- ordered Cd$_{0.75}$Zn$_{0.25}$Te (space group Amm2): r2SCAN meta-GGA (remark: without LO-TO splitting) highest optical phonon frequency at Γ 160 1/cm
- Be$_2$CuAlTe$_4$ (space group I$\bar{4}$2m): PET-OMat-S (machine-learned potential) (remark: without LO-TO splitting) highest optical phonon frequency at Γ 462 1/cm
- VCr (space group Pm-3m): DFT-LDA (remark: without LO-TO splitting) highest optical phonon frequency at Γ 331 1/cm
- RbMgBiCl$_6$ (space group P312): GGA-PBEsol (remark: without LO-TO splitting) highest optical phonon frequency at Γ 283 1/cm
- CsTlTiF6 (space group P312): PET-MAD-S 1.6 (machine-learned potential) (remark: without LO-TO splitting) highest optical phonon frequency at Γ 573 1/cm
- Hg2Be2SSe3 (space group P3m1), on the lattice of Cd2Be2SSe3: r2SCAN meta-GGA (remark: without LO-TO splitting) highest optical phonon frequency at Γ 615 1/cm
- GaSb (space group Pa-3): GGA-PBEsol (remark: without LO-TO splitting) highest optical phonon frequency at Γ 202 1/cm [experimental value: GaSb (zinc blende, F-43m): highest zone-centre phonon = 225.6 cm⁻¹ (Raman scattering)]
- InAl2P2Sb (space group Cm), +1.2% uniaxial strain along [100]: GGA-PBEsol (remark: without LO-TO splitting) highest optical phonon frequency at Γ 425 1/cm
- LiSbF6 (space group Fm-3m): r2SCAN meta-GGA (remark: without LO-TO splitting) highest optical phonon frequency at Γ 665 1/cm
- ordered Ge$_{0.5}$Sn$_{0.5}$S$_{1.5}$Te$_{0.5}$ (space group P3m1), -1% (0001) biaxial strain: r²SCAN+D3(BJ) (remark: without LO-TO splitting) highest optical phonon frequency at Γ 360 1/cm
- Na$_2$LiAs$_9$ (space group C2/m): PBEsol+D3(BJ)-ATM (remark: without LO-TO splitting) highest optical phonon frequency at Γ 433 1/cm
- AsPO$_4$ (space group Cmcm): MACE-MPA-0 (machine-learned potential) (remark: doubtful: it relaxed to a cell whose proportions differ from the given one's by over 8%; without LO-TO splitting) highest optical phonon frequency at Γ 1014 1/cm
- NbNi$_2$ (space group Cmcm), +1.6% (001) biaxial strain: HSE06 hybrid DFT (remark: without LO-TO splitting) highest optical phonon frequency at Γ 242 1/cm
- Ag$_2$GeMoN$_4$ (space group I$\bar{4}$), lattice parameters set to Na$_2$GeMoN$_4$ values: r2SCAN meta-GGA (remark: without LO-TO splitting) highest optical phonon frequency at Γ 927 1/cm
- ordered ZnSe$_{0.5}$Te$_{0.5}$ (space group P3m1): GGA-PBEsol (remark: without LO-TO splitting) highest optical phonon frequency at Γ 214 1/cm
- Ba2SrSnSe3S (space group Pm): r2SCAN meta-GGA (remark: without LO-TO splitting) highest optical phonon frequency at Γ 199 1/cm